Computed values

r2SCAN+D4 gives Bi2Se3 (P21/c) an atomic volume of 29 A^3/atom. Experiment gives Bi2Se3 (R-3m) a volume of 28.38 Å³/atom (diffraction). r2SCAN meta-GGA gives monoclinic Cu₂GeMoO₆ (P2₁/m) an atomic volume of 14 A^3/atom. r2SCAN+rVV10 gives tetragonal Cs₂KMg₃P₃ (P4/nmm) an atomic volume of 27 A^3/atom. r2SCAN+rVV10 predicts that Bi2CuInO6 (P1) has an atomic volume of 13 A^3/atom. r2SCAN+rVV10 predicts that orthorhombic Al₂TiS₄ (Pnma) has an atomic volume of 19 A^3/atom. r2SCAN meta-GGA predicts that monoclinic BaMoS₃ (P2₁/c) has an atomic volume of 23 A^3/atom. r2SCAN meta-GGA predicts that orthorhombic Cr₂ZrGeSe₆ (Fdd2) has an atomic volume of 23 A^3/atom. r2SCAN+rVV10 gives triclinic Mg₂MoSe₃ (P1̄) an atomic volume of 20 A^3/atom. r2SCAN+rVV10 gives monoclinic Zn₂ZrS₄ (Cm) an atomic volume of 21 A^3/atom. r2SCAN+U gives Li2Mn4FeAlO8 (Cc) an atomic volume of 12 A^3/atom. r2SCAN meta-GGA predicts that CaGe2Bi2 (P-1) has an atomic volume of 28 A^3/atom. r2SCAN meta-GGA gives trigonal Zr₂WN₄ (P3̄c1) an atomic volume of 12 A^3/atom. r2SCAN meta-GGA gives monoclinic LaYMgO₄ (P2₁/c) an atomic volume of 13 A^3/atom. r2SCAN meta-GGA predicts that orthorhombic MgZn₃Al₄O₁₀ (Pmc2₁) (no spin) has an atomic volume of 10 A^3/atom. r2SCAN meta-GGA predicts that CuAuGe (I-4m2) has an atomic volume of 17 A^3/atom. GGA-PBEsol gives tetragonal Fe₃CuAl₄ (I4/mmm) an atomic volume of 12 A^3/atom. r2SCAN+rVV10 gives trigonal BaCa₂P₂ (P3̄m1) an atomic volume of 31 A^3/atom. r2SCAN+rVV10 predicts that triclinic Hg₂OS (P1̄) has an atomic volume of 22 A^3/atom. r2SCAN meta-GGA gives Li2TaO3 (P21/m) an atomic volume of 10 A^3/atom. r2SCAN meta-GGA predicts that orthorhombic V₃ZnN (Cmcm) has an atomic volume of 12 A^3/atom. r2SCAN meta-GGA predicts that orthorhombic CaMg₂Te₃ (Cmc2₁) has an atomic volume of 37 A^3/atom. r2SCAN meta-GGA predicts that IrCuSi2 (C2/c) has an atomic volume of 14 A^3/atom. r2SCAN+rVV10 predicts that triclinic Au₅SbS₄ (P1̄) has an atomic volume of 23 A^3/atom. r2SCAN meta-GGA gives orthorhombic HfInGa₂ (Cmcm) an atomic volume of 19 A^3/atom.